We ran GGA-PBEsol on Au₃AgLa (space group #44) (remark: doubtful: the cell and its end members may not have kept one structure) and found that its mixing energy relative to LaAu₄ and LaAg₄ in the I4/mmm structure is -23.05 meV/atom. When beta-W (+1% axial strain along [110] at fixed cross-section) is calculated with r2SCAN meta-GGA, the average nearest-neighbor distance is 2.608 Å, the minimum first-shell coordination distance d_min of W is 2.527 Å and the maximum distance from W to its first-shell neighbors is 3.117 Å. We ran r2SCAN+D4 on RbNaSe (space group P4/nmm) and found that its formation energy is -1.3 eV per atom. When ScZrZnCd (space group I4/mmm) is calculated with GGA-PBEsol, the average volume per atom is 19 Å³ per atom. We ran PBEsol+DMFT on Mn2PtGe (space group P4/mmm) and found that its largest persistent d-electron local moment in the paramagnet is 3.470 μB and its maximum short-time (τ = 0) d-shell moment is 3.644 μB. When NiPt (space group #166) is calculated with TM, the average volume per atom is 13 Å³ per atom. When Mg₃PBr₃ (space group #221) is calculated with DFT-LDA, the frequency of the lowest Γ-point optical mode (negative values denote imaginary frequencies) is 39.42 1/cm. We ran PET-OMAD-S (machine-learned potential) on ordered Sn₀.₅Ge₀.₂₅Si₀.₂₅ (space group #160) and found that its frequency of the lowest Γ-point optical mode (negative values denote imaginary frequencies) is 44.16 1/cm. When CdAgY₄ (space group #123) is calculated with MACE-MPA-0 (machine-learned potential), the C44 is 33.28 GPa, the Poisson's ratio from the Hill-averaged bulk and shear moduli is 0.293, the polycrystalline longitudinal elastic wave velocity v_l is 3.796 km/s, the isotropic aggregate V_S is 2.054 km/s and the Θ_D (elastic) is 223.8 K. We ran PET-OMat-S (machine-learned potential) on AgK₃C₄N₄ (space group #161) and found that its frequency of the lowest Γ-point optical mode (negative values denote imaginary frequencies) is 37.44 1/cm. We ran GGA-PBEsol on CdInAlTe4 (space group I-4) and found that its average volume per atom is 33 Å³ per atom. We ran GGA-PBEsol on Al₂RuZr (space group #216) and found that its average volume per atom is 16 Å³ per atom. When GaAgS₂ (space group #166) is calculated with GGA-PBEsol, the average volume per atom is 20 Å³ per atom. Measurements on GaAgS2 (I-42d) find a volume of 21.30 Å³/atom (diffraction). When CoIrTa (space group #194) is calculated with HSE06 hybrid DFT, the average volume per atom is 14 Å³ per atom. We ran N12 on BaAlGaTe4 (space group P-42m) and found that its formation energy is -0.8 eV per atom. When SnNiSrGe₂ (space group #107) is calculated with r2SCAN meta-GGA, the ρλ product along [001] is 20.54 10⁻¹⁶ Ω m².